CePtSi2 in Cmcm
functional: DFT-PBE
spin polarization ratio near the Fermi energy: 49.11 %
highest spin moment of any atom: 0.348 μ_B
measured: ordered moment 0.45 μB (CeNiGe2-type orthorhombic, powder, for Ce, 0.3 K, neutron diffraction)

orthorhombic B2 Fe3 Ni1 in Fmm2, No. 42
functional: DFT-PBEsol
spin polarization ratio near the Fermi energy: -15.53 %
highest spin moment of any atom: 2.006 μ_B

L12 Fe3Ga in Pm-3m
functional: DFT-PBE
remark: doubtful
spin polarization ratio near the Fermi energy: -54.05 %

Co1 Fe1, (100)-oriented film, thickness ~8 Å, Pt replacing the outermost Fe atoms
functional: PBE+rVV10L
remark: doubtful
spin polarization ratio near the Fermi energy: -64.86 %

NiFe in P-6m2, (11-20) surface, 8.6 Å film
functional: DFT-r2SCAN
remark: doubtful
spin polarization ratio near the Fermi energy: -49.34 %

tetragonal Co1 Fe2 Pd1(1 1 0) surface in P4/mmm, No. 123, 7.6 Å thick film
functional: DFT-PBEsol
remark: doubtful
spin polarization ratio near the Fermi energy: -54.44 %

hexagonal Ag1 Co1(11-20) surface in P-6m2, No. 187, 6.8 Å thick film
functional: DFT-PBE
spin polarization ratio near the Fermi energy: -73.13 %
highest spin moment of any atom: 1.823 μ_B

cubic Fe1 Ru2 V1 in Fm-3m, No. 225, Mo<sub>V</sub> defect, substitution level 1/8
functional: DFT-PBEsol
remark: doubtful: the average over energy may be far from the value at the Fermi level itself, and can even change the other way
spin polarization ratio near the Fermi energy: -21.13 %

orthorhombic MnAs (manganese arsenide) in Pnma, No. 62, (0 0 1) face, 8.9 Å thick film
functional: DFT-PBEsol
spin polarization ratio near the Fermi energy: -29.29 %
highest spin moment of any atom: 2.723 μ_B

rhombohedral Fe6 Ge4 Li1(0001) surface in R-3m, No. 166, 12.8 Å thick film
functional: DFT-PBEsol
remark: doubtful
spin polarization ratio near the Fermi energy: -37.59 %

Heusler MnCo<sub>2</sub>Si
functional: DFT-PBEsol
remark: doubtful: the average over energy may be far from the value at the Fermi level itself, and can even change the other way
spin polarization ratio near the Fermi energy: 57.78 %

Ni (nickel)
functional: DFT-PBEsol
spin polarization ratio near the Fermi energy: -66.47 %
G<sub>H</sub>: 110.4 GPa
modulus of elasticity (Hill average): 285.4 GPa
C<sub>11</sub>: 322.6 GPa
C<sub>12</sub>: 183.9 GPa
C<sub>44</sub>: 150.6 GPa
measured: shear modulus 80 GPa, Young's modulus 207 GPa, C11 247 GPa (fcc), C12 147.3 GPa (single crystal, 293 K, adiabatic), C44 124.2 GPa (fcc)

L12 Fe<sub>3</sub>Pt(1 1 1) surface in Pm-3m, No. 221, 8.5 Å thick film
functional: DFT-PBE
remark: doubtful
spin polarization ratio near the Fermi energy: -68.25 %

tetragonal Ba1 O4 Rh1 Sr1 in I4mm, No. 107
functional: DFT-PBEsol
remark: doubtful
spin polarization ratio near the Fermi energy: -13.58 %
highest spin moment of any atom: 0.288 μ_B

rhombohedral Al2 Co1 Cu3(11-20) surface in R-3m, No. 166, 5.8 Å thick film
functional: DFT-PBEsol
remark: doubtful
spin polarization ratio near the Fermi energy: -50.56 %

full-Heusler Co<sub>2</sub>CrSi
functional: AM05
remark: doubtful: the average over energy may be far from the value at the Fermi level itself, and can even change the other way
spin polarization ratio near the Fermi energy: 65.99 %

NiAs-type chromium antimonide(10-10) surface, 7.0 Å thick film
functional: DFT-r2SCAN
remark: doubtful: a reported test of magnetic order or of stability may not show what is said of it
spin polarization ratio near the Fermi energy: 59.81 %

orthorhombic Cr1 Mn1 Sb2 in Pnnm, No. 58, vanadium-for-Cr substitution, with 25% vanadium
functional: LDA (VWN)
remark: doubtful: the average over energy may be far from the value at the Fermi level itself, and can even change the other way
spin polarization ratio near the Fermi energy: -3.21 %

tetragonal Co1 In2 Ni1(1 1 0) surface in P4/mmm, No. 123, 6.5 Å thick film
functional: DFT (LDA)
remark: doubtful
spin polarization ratio near the Fermi energy: -8.73 %

orthorhombic Co4 Pd1(0 1 0) surface in Immm, No. 71, 3.5 Å thick film
functional: DFT-PBE
spin polarization ratio near the Fermi energy: -74.27 %
highest spin moment of any atom: 1.886 μ_B

monoclinic Al3 C4 O4 V3 in Pm, No. 6, neutral Va<sub>C</sub> defect (site 2 of 4), 28-site supercell
functional: optB88-vdW
spin polarization ratio near the Fermi energy: 48.98 %
net spin magnetic moment per cell: 5.783 μ_B
highest spin moment of any atom: 1.470 μ_B

orthorhombic Cu2 Mn1 Sn1(0 0 1) surface in Cmcm, No. 63, 8.6 Å thick film
functional: DFT-PBEsol
remark: doubtful
spin polarization ratio near the Fermi energy: -15.93 %

ferrite (iron), (1 1 1) face, 7.4 Å thick film
functional: DFT-PBE
spin polarization ratio near the Fermi energy: -8.34 %
highest spin moment of any atom: 2.791 μ_B

hexagonal Fe7 Ru1 in P-6m2, No. 187, neutral v<sub>Fe</sub> defect (site 3 of 3), 24-site supercell
functional: DFT (LDA)
remark: doubtful
spin polarization ratio near the Fermi energy: 2.18 %
net spin magnetic moment per cell: 5.216 μ_B
highest spin moment of any atom: 1.016 μ_B